{"compound": "trigonal InGa2Sb2Bi", "space_group": "P3m1", "method": "DFT-LDA", "remark": "doubtful: it includes the strain energy of another functional's geometry", "formation energy [eV per atom]": -0.05}
{"compound": "Ga4Te2SeS", "system": "sheet", "method": "DFT-LDA", "remark": "doubtful: it includes the strain energy of another functional's geometry", "formation energy [eV per atom]": -0.39}
{"compound": "monoclinic MnPTe3", "space_group": "C2/m", "method": "rev-vdW-DF2", "formation energy [eV per atom]": 0.03}
{"compound": "hedenbergite (FeCaSi2O6)", "system": "ε_[001] = -2.25%, uniaxial", "method": "r2SCAN+rVV10", "magnetic moment per atom [Bohr magnetons per atom]": 0.40}
{"compound": "tetragonal NaSb", "space_group": "P4/mmm", "method": "MACE-MPA-0 (machine-learned potential)", "cell volume per atom [Å³ per atom]": 26.5, "lab value": "NaSb (P21/c): volume 29.80 Å³/atom (diffraction)"}
{"compound": "cubic PbCsBr3", "space_group": "Pm-3m", "system": "ε_[110] = -2.4%, uniaxial", "method": "CHGNet 0.3.0 (machine-learned potential)", "total energy per atom referenced to zero strain [meV/atom]": 0.409, "stress along the uniaxial loading direction (positive for tension) [GPa]": -0.108}
{"compound": "TiN", "method": "DFT (PBEsol)", "elastic stiffness constant C44 [GPa]": 169.9, "Poisson's ratio ν_H in the Hill approximation": 0.228, "longitudinal sound velocity v_l (polycrystalline) [km s⁻¹]": 10.14, "transverse elastic wave velocity in the polycrystal [km s⁻¹]": 6.017, "Debye characteristic temperature from elastic data [K]": 943.6, "lab value": "C44 170 GPa (cubic), Poisson's ratio 0.25, longitudinal speed of sound 9.4 km/s (Brillouin scattering), transverse speed of sound 5.72 km/s (Brillouin scattering), Debye temperature 636 K (B1, calorimetric, computed per mole of metal atoms only, low-temperature specific heat)"}
{"compound": "rhombohedral InGaNAs", "space_group": "R3m", "system": "P = 4 GPa", "method": "r2SCAN+rVV10", "cell volume per atom [Å³ per atom]": 17.0}
{"compound": "TiSiC2", "space_group": "Cm", "system": "on the lattice of HfSiC2", "method": "DFT (PBE)", "m_h* (harmonic average over directions) [mₑ]": 1.636}
{"compound": "tetragonal InCaRbP2", "space_group": "P-4m2", "method": "GW (G₀W₀@PBE)", "theoretical energy gap [eV]": 1.61}
{"compound": "monoclinic Nb2ZrHfO8", "space_group": "P2/m", "system": "ε_[001] = -0.8%, uniaxial", "method": "PET-OMat-S (machine-learned potential)", "cell volume per atom [Å³ per atom]": 10.8}
{"compound": "orthorhombic ordered Ge0.75Si0.25O2", "space_group": "Cmmm", "system": "+0.5% biaxial strain parallel to (001)", "method": "TASK", "m_h* (harmonic average over directions) [mₑ]": 1.321}
{"compound": "In3Al4P3As4", "space_group": "R3m", "system": "+1.6% uniaxial strain along [0001], other dimensions held", "method": "DFT-LDA", "remark": "doubtful: it includes the strain energy of another functional's geometry", "total energy per atom referenced to zero strain [meV/atom]": 5.957}
{"compound": "TiMo3S8", "space_group": "P-6m2", "method": "rev-vdW-DF2", "electronic density of states near the Fermi level (within about 0.4 eV) [states/eV per atom]": 0.138}
{"compound": "PtNi3Si4", "space_group": "Pm", "system": "at 2.5 GPa", "method": "DFT (PBE)", "theoretical energy gap [eV]": 0.00}
{"compound": "tetragonal RhLaSi3", "space_group": "I4mm", "method": "r2SCAN meta-GGA", "a [Å]": 4.272, "cell length c [Å]": 9.864, "calculated density [g/cm³]": 6.015, "average distance from each atom to its closest neighbor [Å]": 2.539, "lab value": "a = 4.269, c = 9.836 Å (BaNiSn3-type tetragonal, 300 K, powder X-ray diffraction)"}